Simulation summary

MgYAu2 (space group P63/mmc) by r²SCAN+rVV10 → DOS within ~0.4 eV of E_F 0.501 states/eV per atom
BaCu (space group R-3m), point defect V_Cu^0, 28-atom host supercell by HSE06 hybrid DFT (remark: doubtful: the average over energy may be far from the value at the Fermi level itself, and can even change the other way) → DOS within ~0.4 eV of E_F 0.653 states/eV per atom
ZrRhAu (space group I4mm) by vdW-DF3-opt1 → DOS within ~0.4 eV of E_F 0.590 states/eV per atom
Y3Pd4Ga4 (space group C2/m) by HSE06 hybrid DFT → DOS within ~0.4 eV of E_F 0.442 states/eV per atom
Pd2Si (space group P31m), point defect W_Pd (4-fold site), 1/18 substitution by r2SCAN meta-GGA → DOS within ~0.4 eV of E_F 0.330 states/eV per atom
IrPt (space group P4/nmm), point defect V_Pt^0, 32-atom host supercell by DFT-LDA → DOS within ~0.4 eV of E_F 1.171 states/eV per atom
SnSi3 (space group P3m1), point defect Si_i^0, 48-atom host supercell by r²SCAN+SOC → DOS within ~0.4 eV of E_F 0.096 states/eV per atom
bcc Fe (space group Im-3m) by MS2 → DOS within ~0.4 eV of E_F 0.832 states/eV per atom, spin polarization near the Fermi level 35.13 %, largest atomic spin magnetic moment 1.990 μB; vs lab value: ordered moment 2.2 μB (for Fe, neutron scattering)
Nb5In (space group P4/mmm), point defect V_In^0, 24-atom host supercell by r2SCAN meta-GGA → DOS within ~0.4 eV of E_F 0.892 states/eV per atom
Ir5In2Sn5 (space group I4mm), point defect Pb_In, 1/6 substitution by GAM (remark: doubtful: the average over energy may be far from the value at the Fermi level itself, and can even change the other way) → DOS within ~0.4 eV of E_F 0.411 states/eV per atom
TaNi7 (space group P-6m2), point defect V_Ni^0 (site 2 of 3), 24-atom host supercell by r²SCAN+SOC → DOS within ~0.4 eV of E_F 1.317 states/eV per atom
YRh2NiSi2 (space group Imma), Au substituting for Ni, 1 in 6 by r²SCAN-L → DOS within ~0.4 eV of E_F 0.422 states/eV per atom